HISS predicts that the Zn₂Hg₂CdSe₅(100) surface [#44] (6.2 Å film) has an electron affinity χ of 4.01 eV. PBEsol predicts that BaSrLa2F10 [I4/mmm] has a hole conductivity effective mass (directional harmonic mean) of 2.615 m_0. HSE06 predicts that 14H-PbI₂ [#156] has a computed direct band gap of 2.940 eV. When PbI2 (P-3m1) is measured, the band gap is 2.55 eV (a direct gap, at about 4 K, from the exciton series). EV93 predicts that the Ni₂MgH₃(110) surface [#64] (9.9 Å film) has a work function Φ of 3.52 eV. r2SCAN+SOC predicts that the Y₃Si(010) surface [#62] (4.5 Å film) has a computed band gap E_g of 0.00 eV. PET-OMat-S (machine-learned potential) predicts that Sr4Sn2SbP3 [Cm] has a bulk modulus B of 37 GPa. OFR2 gives Sc3Cu4Sn2 [P31m] a near-Fermi-level density of states (DOS, window half-width ≈ 0.4 eV) of 0.569 states/eV per atom. r2SCAN gives HfSb₃ [#63] a volume of 24.7 A^3/atom.